Calculated properties

Formula	Space group	System	Method	Remark	Result	experimental value
Hg2AuBi	F-43m	-	PBE	-	E_f 0.16 eV atom⁻¹	-
Cd2AsCl	P3m1	+2% uniaxial strain along [0001]	PW91	without LO-TO splitting	highest optical phonon frequency at Γ 203 1/cm	-
Fe2CoZn	P4/mmm	-	PBE	-	volume per atom 12.0 A^3/atom	-
NbP	I41md	-4.5% biaxial strain in the (100) plane, other dimensions held	PBE	without LO-TO splitting	highest optical phonon frequency at Γ 426 1/cm	unstrained NbP (non-centrosymmetric body-centred tetragonal (NbAs type), I41md): highest zone-centre phonon = 389.2 cm⁻¹ (single crystal, 300 K, polarized micro-Raman)
ordered Sn0.5Si0.5C	P3m1	-	PET-MAD-S 1.6 (machine-learned potential)	without LO-TO splitting	highest optical phonon frequency at Γ 901 1/cm	-
Sb2Se2Te	R3m	-	optB88-vdW	-	E_f -0.22 eV atom⁻¹	-
SnSSe	-	sheet, +2.25% uniaxial strain in its plane, at right angles to a shortest lattice vector	LDA	-	EA 5.74 eV	-
ordered Sn0.5Ge0.125Si0.375	Pmm2	+1.2% biaxial strain in the (010) plane	rSCAN	-	volume per atom 28.1 A^3/atom	-
wurtzite AlN	P63mc	+3% uniaxial strain along [11-20]	PBEsol	-	low-frequency dielectric constant 8.9	unstrained AlN (wurtzite, P63mc): static permittivity = 8.5 (approximate)
TiTaN	Cmmm	+5.4% shear strain between [100] and [001]	TPSS	-	N(E) within ~0.2 eV of E_F 0.548 states/eV per atom	-
VCoSi	F-43m	-	r²SCAN	doubtful	reciprocal of the direction-averaged inverse hole effective mass 0.748 m0	-
PbSrTi2O6	Pmm2	on the lattice of PbSrHf2O6	r²SCAN	doubtful	effective mass of electrons 0.99 m0	-
cubic perovskite LaFeO3	-	-	r²SCAN	-	total magnetic moment per atom 0.84 Bohr magnetons per atom	LaFeO3 (orthorhombic perovskite, Pnma): saturation moment per atom = 0.0088 μB (single crystal, in a saturating field, weak ferromagnetic moment of canted antiferromagnet)
WSe3	P6/mmm	-	WC	-	N(E) within ~0.4 eV of E_F 0.747 states/eV per atom	-
HfWC2	R-3m	-	r²SCAN	-	volume per atom 11.2 A^3/atom	-
tausonite (SrTiO3)	-	+2.25% shear strain between [110] and [001]	PBEsol0	-	calculated bandgap 3.87 eV	unstrained SrTiO3 (Pm-3m): band gap = 3.2 eV (298 K)
Cd2PI	R3m	-1.5% biaxial strain in the (0001) plane	PET-OMat-S+D3(BJ) (machine-learned potential)	-	volume per atom 30.6 A^3/atom	-
NaBiSn2O6	C2/m	-	PBE	-	volume per atom 17.1 A^3/atom	-
AlBN2	P-6m2	-	vdW-DF-cx	-	calculated direct gap E_g,dir 2.183 eV	-
CaF2	P42/mnm	-	PBE+D3(BJ)	-	E_f -4.19 eV atom⁻¹	CaF2 (Fm-3m): formation enthalpy = -1215 kJ/mol (298.15 K)
LaMnAu2	P4/mmm	+2% biaxial strain in the (001) plane	PBEsol	-	strain perpendicular to the (001) plane -2.116 %	-
ordered CsBaCl1.5Br1.5	P-4m2	-	PBE	-	density 3.148 g/cm3; average distance from each atom to its closest neighbor 3.271 Å; length of lattice vector a 6.108 Å; length of lattice vector c 12.53 Å; mean distance d_avg of the 6 nearest atoms from the Ba site 3.117 Å	-
HfTaTi6Si8	Pmm2	-	PBE	-	N(E) within ~0.4 eV of E_F 0.602 states/eV per atom	-
InB2N3	Fmm2	-	vdW-DF-cx	-	calculated bandgap 1.79 eV	-
K2TeOF4	Cmcm	at 1.5 GPa	HSE06@PBE	-	calculated direct gap E_g,dir 6.586 eV	-
Ba2PbSnO6	I4/m	at 6 GPa	AM05	-	volume per atom 14.5 A^3/atom	-
TaSiC2	P3m1	+1.5% biaxial strain in the (0001) plane, other dimensions held	r2SCAN+SOC	doubtful	N(E) within ~0.4 eV of E_F 0.173 states/eV per atom	-
MnTe	Cmcm	+4.5% biaxial strain in the (001) plane, other dimensions held	PBEsol	-	total magnetic moment per atom 0.00 Bohr magnetons per atom	-
LaTaN2F2	Cmc21	+1.12% shear strain between [001] and [010]	PBE	-	average distance from each atom to its closest neighbor 2.094 Å; minimum first-shell coordination distance d_min of La 2.509 Å; longest La bond length in the first coordination shell 2.696 Å	-
InGaZnO4	R3m	-1.5% uniaxial strain along [11-20]	PBEsol	-	mean strain normal to the load axis 0.527 %	-
Mo2F5	C2/c	-	LDA	-	density 5.837 g/cm3; average distance from each atom to its closest neighbor 2.017 Å; length of lattice vector a 7.922 Å; lattice constant b 7.779 Å; length of lattice vector c 6.202 Å; angle between the a and c axes of the conventional cell 121.3 °	-
ferroelectric orthorhombic ZrO2	-	+1% biaxial strain in the (100) plane	HSE06@PBE	-	calculated direct gap E_g,dir 5.993 eV	unstrained ZrO2 (monoclinic, P21/c): smallest direct gap = 5.3 eV (electron energy loss spectroscopy)